First-principles data

## PdSnF8 (#139)
HSE06 results
computed band gap: 2.0 eV

## Cs2CaScI6 (#44)
HSE06 results
computed band gap: 1.3 eV

## BrCl (P2)
HSE06 results
computed band gap: 1.2 eV

## Gd4ZnAl (#26)
PBE results
computed band gap: 0.0 eV

## SbSeI (antimony selenoiodide) (#62)
DD-RSH-CAM with spin-orbit coupling results
computed band gap: 1.9 eV
lab value: band gap 1.66 eV

## NaAg2MoF6 (#225)
r2SCAN+U results
computed band gap: 0.4 eV

## Hf3ZrN4 (#221)
PBE results
computed band gap: 0.0 eV

## SrSO4 (strontium sulfate) (#88)
DD-r2SCANH with spin-orbit coupling results
computed band gap: 10.3 eV

## Ca4LaAg3 (#140)
r²SCAN results
computed band gap: 0.0 eV

## Zn2SnGeN4 (#121)
an optimally tuned hybrid with spin-orbit coupling results
computed band gap: 1.8 eV

## BeP2O6 (beryllium metaphosphate) (#96)
HSE06 results
computed band gap: 8.0 eV

## Sr2ScRuO6 (#87)
HSE06 results
computed band gap: 2.1 eV